Simulation summary

Li2CeP2 (P-3m1), temperature: 600, doping: 21 by r²SCAN → two-signed thermoelectric power at T = 600 K -759 μV/K
tetragonal Na<sub>2</sub>ZnSiTe<sub>4</sub> (I-4) by HSE06 → calculated E<sub>g</sub> 2.27 eV
tetragonal CaZnAs<sub>4</sub> (I4<sub>1</sub>/a) by r²SCAN → enthalpy of formation -0.39 eV atom⁻¹
Heusler Ni<sub>2</sub>MnIn by r²SCAN → largest atomic magnetic moment 3.85 μ_B, magnetization 1.03 T, magnitude of the spin polarisation P at the Fermi energy 58 %, FM stabilisation energy against the most favourable competing order 31 meV per magnetic atom; vs experimental value: ordered moment = 3.7 μB (for Mn, 15 K, XMCD), saturation moment per atom = 1.1 μB